DFT results

crystal  space group  case  method  remark  result  measured
orthorhombic LaGaO3  -  Y_La center, x_Y = 25%  B3PW91  -  calculated largest eigenvalue gap in the neighborhood of the Fermi level 5.719 eV; calculated energy gap between occupied and unoccupied states 5.719 eV  undoped LaGaO3 (Pnma): band gap 4.4 eV
perovskite RbUO₃  -  K at the Rb position, 1 in every 8 substituted  DFT-HSE06  doubtful  calculated largest eigenvalue gap in the neighborhood of the Fermi level 3.402 eV  -
GaAl5P3As3  Pm  P_As⁰ center (site 2 of 3), cell size N_atoms = 24  vdW-DF-C09  -  calculated largest eigenvalue gap in the neighborhood of the Fermi level 1.392 eV; calculated energy gap between occupied and unoccupied states 1.392 eV  -
JBW-type SiO2  -  N_O center (site 2 of 4), site fraction 1/24  evGW@r²SCAN  doubtful  calculated largest eigenvalue gap in the neighborhood of the Fermi level 6.076 eV  undoped SiO2 (amorphous): band gap 8.9 eV (approximate)
CuTa2O6  P-1  Ti_Ta center, site fraction 1/8  DFT-HSE06  not the ground state; doubtful  calculated largest eigenvalue gap in the neighborhood of the Fermi level 1.953 eV  undoped CuTa2O6 (phase not stated): band gap 2.4 eV
RbSr2BiO5  Immm  F_O center (6-fold site), site fraction 1/20  r²SCAN+D3(BJ)-ATM  -  calculated largest eigenvalue gap in the neighborhood of the Fermi level 1.488 eV; calculated energy gap between occupied and unoccupied states 0.000 eV  -
Ga5AlAs2Sb4  Pm  -  DFT-HSE06  -  calculated largest eigenvalue gap in the neighborhood of the Fermi level 0.612 eV; calculated energy gap between occupied and unoccupied states 0.612 eV  -
NaTl2AlF6  Fm-3m  -  r²SCAN+D3(BJ)-ATM  -  calculated largest eigenvalue gap in the neighborhood of the Fermi level 4.896 eV; calculated energy gap between occupied and unoccupied states 4.896 eV  -
Sn12GeSiO16  P3m1  -  DFT-HSE06  -  calculated largest eigenvalue gap in the neighborhood of the Fermi level 2.584 eV; calculated energy gap between occupied and unoccupied states 2.584 eV  -
AgSbS  Pnma  -  DFT-HSE06  -  calculated largest eigenvalue gap in the neighborhood of the Fermi level 0.897 eV; calculated energy gap between occupied and unoccupied states 0.897 eV  -
CdZn5SeTe5  P3m1  -  DFT-HSE06  -  calculated largest eigenvalue gap in the neighborhood of the Fermi level 1.885 eV; calculated energy gap between occupied and unoccupied states 1.885 eV  -
K3Ir2O6  R-3  V_Ir⁰ center (site 1 of 3), cell size N_atoms = 44  revM06  -  calculated largest eigenvalue gap in the neighborhood of the Fermi level 2.029 eV; calculated energy gap between occupied and unoccupied states 2.029 eV; total spin magnetic moment of the cell 3 μ_B  -
half-Heusler TiPtGe  F-43m  W substituting for Ti, 1 in 8  DFT-HSE06  doubtful: a hybrid seldom loses a moment, so this one has probably kept a false state from its start  calculated largest eigenvalue gap in the neighborhood of the Fermi level 1.406 eV; calculated energy gap between occupied and unoccupied states 0.000 eV; total spin magnetic moment of the cell 0.000 μ_B; maximum site-projected spin moment 0.000 μ_B  -
Y2O2BrI  P4mm  Se_Br center, site fraction 1/4  RS-DDH  -  calculated largest eigenvalue gap in the neighborhood of the Fermi level 3.036 eV; calculated energy gap between occupied and unoccupied states 1.813 eV; total spin magnetic moment of the cell 1 μ_B  -
MgCdSTe  Pmm2  Se substituting for Te, 1 in 8  OFR2  -  calculated largest eigenvalue gap in the neighborhood of the Fermi level 1.262 eV; calculated energy gap between occupied and unoccupied states 1.262 eV  -
ordered Ga0.75Al0.25P  C222_1  -  SOGGA11-X  -  calculated largest eigenvalue gap in the neighborhood of the Fermi level 4.051 eV; calculated energy gap between occupied and unoccupied states 4.051 eV  -
Pb5SSe2Te2  Fmm2  Br_Te center (site 1 of 2), site fraction 1/6  DFT-HSE06  -  calculated largest eigenvalue gap in the neighborhood of the Fermi level 0.844 eV; calculated energy gap between occupied and unoccupied states 0.000 eV  -
LiBa2GaS4  P2_1/m  O_S center (site 1 of 3), site fraction 1/16  DFT-HSE06  -  calculated largest eigenvalue gap in the neighborhood of the Fermi level 3.222 eV; calculated energy gap between occupied and unoccupied states 3.222 eV  undoped LiBa2GaS4 (P21/m): band gap 3.54 eV (diffuse reflectance)
Ag5InF8  C2/m  neutral Ag interstitial, 28-atom cell  DFT-HSE06  doubtful: the cells may differ in a second way, such as a distortion that only some of them made, so their differences needn't come from the stated change  calculated largest eigenvalue gap in the neighborhood of the Fermi level 1.180 eV  -
Zn4As2Se  Cmcm  Ga_Zn center (4-fold site), site fraction 1/16  DFT-HSE06  -  calculated largest eigenvalue gap in the neighborhood of the Fermi level 0.933 eV; calculated energy gap between occupied and unoccupied states 0.000 eV  -
Ga3Al4N7  R-3m  In substituting for Ga (site 1 of 2), 11.1% In  DD-RSH-CAM+SOC  -  calculated largest eigenvalue gap in the neighborhood of the Fermi level 4.615 eV; calculated energy gap between occupied and unoccupied states 4.615 eV  -
ScAgH4Cr2O10  P-1  Mo substituting for Cr, 1 in 6  DSH  -  calculated largest eigenvalue gap in the neighborhood of the Fermi level 4.453 eV; calculated energy gap between occupied and unoccupied states 4.453 eV  -
M'-type GdTaO4  -  -  DFT-HSE06  doubtful: the step to a band edge, which was taken from another method's bands, may not hold here  calculated largest eigenvalue gap in the neighborhood of the Fermi level 5.718 eV; calculated energy gap between occupied and unoccupied states 5.718 eV  -
ordered Si0.5Ge0.5O2  Cmmm  V_Ge⁰ center, cell size N_atoms = 24  DFT-r2SCAN  -  calculated largest eigenvalue gap in the neighborhood of the Fermi level 3.400 eV; calculated energy gap between occupied and unoccupied states 0.000 eV  -
Mg3Cd4S4Se3  P1  Te_S center (next to 1 Cd and 3 Mg), site fraction 1/8  DFT-HSE06  -  calculated largest eigenvalue gap in the neighborhood of the Fermi level 2.443 eV; calculated energy gap between occupied and unoccupied states 2.443 eV  -
ordered Sc0.4Al0.6N  Imm2  S_N center (next to 4 Al), site fraction 1/25  optB86b-vdW  -  calculated largest eigenvalue gap in the neighborhood of the Fermi level 2.621 eV; calculated energy gap between occupied and unoccupied states 0.000 eV  -
In7Te10  R32  Al substituting for Te (site 3 of 5), 1 in 20  DFT-HSE06  -  calculated largest eigenvalue gap in the neighborhood of the Fermi level 0.928 eV; calculated energy gap between occupied and unoccupied states 0.928 eV; total spin magnetic moment of the cell 1 μ_B; maximum site-projected spin moment 0.295 μ_B  -
YTeBr  Pmmn  -  M06-SX  -  calculated largest eigenvalue gap in the neighborhood of the Fermi level 2.168 eV; calculated energy gap between occupied and unoccupied states 2.168 eV  -
Mg3ZnGe2O8  R-3m  Sb_Ge center, site fraction 1/4  DFT-PBEsol  -  calculated largest eigenvalue gap in the neighborhood of the Fermi level 1.186 eV; calculated energy gap between occupied and unoccupied states 0.000 eV  -
orthorhombic Cu2ZnSiSe4  -  Pb_Si center, site fraction 1/4  DFT-HSE06  doubtful  calculated largest eigenvalue gap in the neighborhood of the Fermi level 0.776 eV  undoped Cu2ZnSiSe4 (wurtz-stannite, Pmn21): band gap 2.2 eV (300 K, indirect)
Ga2Al4AsSb5  C2  Sb_Al⁰ center (next to 4 Sb), cell size N_atoms = 36  DFT-HSE06  doubtful: the run may have ended in a false, metastable or unconverged electronic or spin state  calculated largest eigenvalue gap in the neighborhood of the Fermi level 0.361 eV; calculated energy gap between occupied and unoccupied states 0.000 eV; total spin magnetic moment of the cell 0.000 μ_B; maximum site-projected spin moment 0.055 μ_B  -
BeCN2  I-42d  B substituting for Be, 1 in 12  DFT-r2SCAN  -  calculated largest eigenvalue gap in the neighborhood of the Fermi level 3.661 eV; calculated energy gap between occupied and unoccupied states 0.063 eV  -